Calculated properties

Compound	Symmetry	System	Method	Remark	Result	experiment
Fe₃Pt₆MnNi₂	C2/m, No. 12	-	PBEsol+SOC	not the ground state	magnetic moment 1.30 μB/atom	-
CuGa₂AsS₂	I-4m2, No. 119	-	PET-MAD-S 1.6 (machine-learned potential)	without LO-TO splitting	highest zone-center phonon 334 cm-1	-
NaMoIn₂F₆	Fm-3m, No. 225	-	SevenNet-0 (machine-learned potential)	-	volume 17.0 Å³/atom	-
wurtzite boron monophosphide	P6₃mc, No. 186	+0.5% biaxial strain in the (10-10) plane	PET-OMAD-S+D3(BJ) (machine-learned potential)	-	energy relative to the unstrained cell 0.780 meV/atom; mean in-plane stress, positive in tension 2.126 GPa	-
AlNb₂GaSb₂	P-4m2, No. 115	-	mBEEF	-	formation energy -0.32 eV/atom	-
AlPtCu4	F-43m	-	HSEsol+SOC	-	density of states within about 0.2 eV of the Fermi level 0.260 states/eV per atom	-
Mg₂CdZn₃O₆	P3m1, No. 156	-	HSE06	-	formation energy -1.79 eV/atom	-
NaInTiF₆	P312, No. 149	-	r²SCAN+SOC	-	formation energy -3.15 eV/atom	-
NaLuBi2O6	R3	-	SevenNet-0 (machine-learned potential)	without LO-TO splitting	highest zone-center phonon 476 cm-1	-
elemental antimony	I4/mmm, No. 139	-	PBEsol	-	volume 26.3 Å³/atom	Sb (R-3m): volume = 29.96 Å³/atom (4 K, diffraction)
La₂Rh₄NiPdB₂	I4/mmm, No. 139	+3% uniaxial strain along [001], other dimensions held	r2SCAN	-	calculated band gap 0.00 eV	-
Ba₂Zn₂AsSbF₂	P4mm, No. 99	-	r2SCAN	doubtful: the k-mesh, or the interpolation on it, may be too coarse	lowest optical phonon at the zone centre (negative if imaginary) -52.42 cm⁻¹	-
dibismuth tetroxide	C2/c, No. 15	-	r2SCAN	-	volume 14.3 Å³/atom	volume = 13.98 Å³/atom (diffraction)
CaIn₂TiO₆	R3, No. 146	-	PBEsol	doubtful	hole mass (harmonic mean over directions) 3.717 m_e	-
BeZn₄SeTe₄	Imm2, No. 44	-0.75% biaxial strain in the (001) plane	r2SCAN	without LO-TO splitting	highest zone-center phonon 443 cm-1	-
ZrRuRh₂B	P4/mmm, No. 123	-	HSE06	-	calculated band gap 0.00 eV	-
Mo₆CoCu	Pm-3, No. 200	-	HSE06	doubtful	largest spin moment on one atom 2.249 μB	-
Zn₂Si	Immm, No. 71	-	PET-OMat-S (machine-learned potential)	without LO-TO splitting	highest zone-center phonon 153 cm-1	-
Sr₂Ag₂SeTeF₂	P4mm, No. 99	-	r2SCAN	-	volume 21.4 Å³/atom	-
Ti3Pt2Ga	P4/mmm	-	HSEsol	-	elastic constant C33 305.1 GPa; elastic constant C44 121.8 GPa; Poisson's ratio (Hill average) 0.313; longitudinal speed of sound in a polycrystal 5.202 km/s; transverse speed of sound in a polycrystal 2.715 km/s; elastic Debye temperature 367.8 K	-
Hg₂CdZnTe₄	I-4, No. 82	-	LDA	-	bulk modulus 48 GPa	-
La₃InO	P4/mmm, No. 123	-	MACE-MPA-0 (machine-learned potential)	-	volume 25.8 Å³/atom	-
CsAuS2	P4/mbm	-	PBEsol	-	volume 28.4 Å³/atom	-
W₂IrPt	P4/mmm, No. 123	-	r2SCAN	-	formation energy -0.25 eV/atom	-
K₂CdSiO₄	I-4, No. 82	-	r²SCAN+D3(BJ)-ATM	-	volume 15.5 Å³/atom	-
Hf₂TiS₄Se₂	Cm, No. 8	-	HSE06+D3(BJ)	-	calculated smallest direct gap 1.665 eV; hole mass (harmonic mean over directions) 0.506 m_e; shear modulus (Hill average) 33.54 GPa; Young's modulus (Hill average) 80.92 GPa; Poisson's ratio (Hill average) 0.206	-
Ti₃Ir₂Pt	P4/mmm, No. 123	+2.4% biaxial strain in the (001) plane	PBEsol	-	lowest optical phonon at the zone centre (negative if imaginary) 60.99 cm⁻¹	-
Cd5SSe2Te2	R3m	-	PBEsol	-	lowest optical phonon at the zone centre (negative if imaginary) 20.69 cm⁻¹; mean lattice thermal conductivity at 300 K 3.734 W/(m K); lattice thermal conductivity across the c axis at 300 K 4.060 W/(m K); mean lattice thermal conductivity at 300 K with a single isotope of each element 3.776 W/(m K)	-
Cd₂SSe	I-42d, No. 122	-	r2SCAN	-	formation energy -0.79 eV/atom	-
Mg₅Y₃	I4/mmm, No. 139	-	r2SCAN	-	resistivity from phonons at 300 K (in the basal plane) 42.28 μΩ cm; resistivity from phonons at 300 K (along c) 35.37 μΩ cm; electron-phonon coupling constant λ 0.292; electrons' mean free path at 300 K 6.425 nm	-
Cd₄S₃Te	Cm, No. 8	-1.5% uniaxial strain along [100], other dimensions held	PBEsol	-	energy relative to the unstrained cell 1.475 meV/atom; uniaxial stress, positive in tension -1.177 GPa	-
LaCu3	R-3m	on the lattice of SrCu3	PBEsol	-	density of states within about 0.2 eV of the Fermi level 0.693 states/eV per atom; mean Fermi velocity 4.184 10⁵ m/s; Drude plasma energy (mean over directions) 4.535 eV; Drude plasma energy (in the basal plane) 4.972 eV; Drude plasma energy (along c) 3.502 eV; resistivity times mean free path, ρλ (mean over directions) 11.72 10⁻¹⁶ Ω m²	-